DFT results

According to rSCAN, a neutral interstitial Li atom in wurtzite MgO (simulation box of 48 atoms) has a calculated widest gap near the Fermi level of 4.144 eV and a calculated gap between filled and empty levels of 0.000 eV. Experimentally, undoped MgO (rock salt, Fm-3m) has a band gap of 7.83 eV.
At the PBEsol level, Bi on the Mo site in trigonal ordered W0.5Mo0.5S0.5Se1.5 (space group P3m1) (site fraction 1/4) (remark: doubtful) shows a net spin moment of the cell of 0.000 μB and a largest spin moment on one atom of 0.000 μB.
According to GFN1-xTB (tight binding), P on the Se site (site 2 of 4) in trigonal NbW3S4Se4 (space group P3m1) (with 25% phosphorus) (remark: doubtful: the average over energy may be far from the value at the Fermi level itself, and can even change the other way) has a density of states within about 0.4 eV of the Fermi level of 0.419 states/eV per atom.
According to SevenNet-l3i5 (machine-learned potential), monoclinic BaCa5 (space group C2/m) (remark: without LO-TO splitting) has a highest zone-center phonon frequency of 138 cm⁻¹.
At the B3LYP level, monoclinic SeS (space group P2) (remark: doubtful: it includes the strain energy of another functional's geometry) shows an energy of mixing from Se and S in the P3121 structure of 31.08 meV/atom.
At the PBEsol level, Ge on the Sb site in tetragonal ordered In0.5Al0.5Sb (space group P-4m2) (site fraction 1/16) (remark: doubtful: it includes the strain energy of another functional's geometry) shows a substitution energy of 0.6 eV.
According to HSE06, the (11-20) facet of trigonal CaMgTe2 (space group P3m1) (11.8-Å-thick slab) has an ionization potential of 5.8 eV.
According to LDA, a neutral Sn vacancy (site 1 of 2) in Sn2GeSiO8 (space group Cmm2) (24-atom cell) (remark: doubtful: the moment doesn't fit the electron count, so bands are partly filled on this k-mesh) has a net spin moment of the cell of 3.758 μB and a largest spin moment on one atom of 0.435 μB.
At the r²SCAN level, cubic ZnO (space group F-43m) shows a shear modulus (Hill average) of 41.06 GPa, a Young's modulus (Hill average) of 112.9 GPa, an elastic constant C11 of 176.4 GPa, an elastic constant C12 of 137.1 GPa and an elastic constant C44 of 66.94 GPa. Experiment gives ZnO (P63mc) a Young's modulus of 116 GPa (ceramic, 298 K, 1.8% porosity). Experiment gives ZnO (wurtzite, P63mc) a shear modulus of 45 GPa.
According to optB86b-vdW, a 2D slab of monoclinic ordered WSe0.25Te1.75 (space group Pm) (1 layer thick) has a work function of 4.5 eV.
At the PW91 level, the (111) surface of Cu (space group Fm-3m) (6.2 Å film) (remark: doubtful) shows a density of states within about 0.2 eV of the Fermi level of 0.351 states/eV per atom.
At the PBE level, the (010) facet of orthorhombic TaW2Mo2 (space group Fmm2) (9.1-Å-thick slab) shows a work function of 4.7 eV.
At the PBE level, the (110) facet of tetragonal ordered In0.2Al0.8 (space group I4/mmm) (6.3-Å-thick slab) shows a mean distance to the nearest neighbour of 2.904 Å, a distance between the film's outermost nuclei of 5.163 Å and a shortest distance between two atoms of 2.822 Å.
At the r²SCAN+rVV10 level, the (311) facet of Rh (4.6-Å-thick slab) (remark: doubtful: it includes the strain energy of another functional's geometry) shows a surface energy of 3.0 J/m².
At the HSE06@PBE level, tetragonal YGe2TaO8 (space group I-4) shows a calculated band gap of 5.4 eV.
According to PBEsol, the (100) surface of WMo2 (space group Fmmm) (7.8 Å film) has a mean distance to the nearest neighbour of 2.599 Å, a distance between the film's outermost nuclei of 6.061 Å and a shortest distance between two atoms of 2.510 Å.
According to PBEsol, the (11-20) facet of trigonal Ga2AlNP2 (space group P3m1) (5.5-Å-thick slab) has a surface energy of 0.8 J/m².
According to r²SCAN, the (110) facet of orthorhombic HfGeTe4 (space group Cmc21) (7.7-Å-thick slab) has a calculated smallest direct gap of 0.603 eV.
According to PBE+D3(BJ), O on the N site (site 1 of 2) in beta-Si3N4 (site fraction 1/16) (remark: doubtful: it includes the strain energy of another functional's geometry) has a substitution energy of 1.4 eV.
According to PBE+D3(BJ), a sheet of Sn2SSe3 (space group Cm) (2 layers) has a hole mass (harmonic mean over directions) of 0.350 m_e.
According to HSE06@PBE, the (110) facet of tetragonal Li2ClF (space group P4/mmm) (9.5-Å-thick slab) (remark: doubtful: the cells may differ in a second way, such as a distortion that only some of them made, so their differences needn't come from the stated change) has an electron affinity of 1.1 eV.
According to RPBE, Au on the Ag site (site 2 of 2) in monoclinic Ag3O4 (space group P21/c) (with 8.33% gold) (remark: doubtful) has a density of states within about 0.4 eV of the Fermi level of 0.415 states/eV per atom.
According to PBE, Bi on the Se site (next to 1 Sn and 2 Ti) in a sheet of TiSnSe4 (with 4.17% bismuth) (remark: doubtful) has a work function of 5.3 eV.
At the PET-OMat-S (machine-learned potential) level, Al substituting for Ni in NiSbS (space group P213) (1 in 8) shows a substitution energy of 0.2 eV.
At the PW91 level, tetragonal Mo2CuNiAl8 (space group P4/mmm) (remark: doubtful: it includes the strain energy of another functional's geometry) shows a formation energy of -0.3 eV per atom.
At the PBEsol level, the (100) facet of tetragonal ZrAl3 (10.0-Å-thick slab) shows a mean distance to the nearest neighbour of 2.817 Å, a distance between the film's outermost nuclei of 8.342 Å and a shortest distance between two atoms of 2.781 Å.
According to PBEsol, the (110) facet of tetragonal Co2Pd (space group I4/mmm) (3.7-Å-thick slab) has a mean distance to the nearest neighbour of 2.333 Å, a distance between the film's outermost nuclei of 2.027 Å and a shortest distance between two atoms of 2.237 Å.
At the PBE level, orthorhombic HfTa3Se7O (space group Pmm2) (remark: doubtful: it includes the strain energy of another functional's geometry) shows a formation energy of -0.9 eV per atom.
At the PBE level, the (11-20) surface of LaCuOS (space group P-6m2) (8.0 Å film) shows a calculated smallest direct gap of 1.936 eV. Experimentally, bulk LaCuOS (ZrCuSiAs type, P4/nmm) has a band gap of 3.1 eV.
According to PET-OMat-S (machine-learned potential), the (010) facet of orthorhombic NiCu2 (space group Immm) (5.4-Å-thick slab) has a surface energy of 1.9 J/m².
At the PBE level, the (010) facet of monoclinic CaSc2ZrO6 (space group P21/c) (10.3-Å-thick slab) shows an electron affinity of 3.5 eV.
At the PBEsol level, the (100) facet of FeB-type TiSi (12.9-Å-thick slab) shows a surface energy of 2.6 J/m².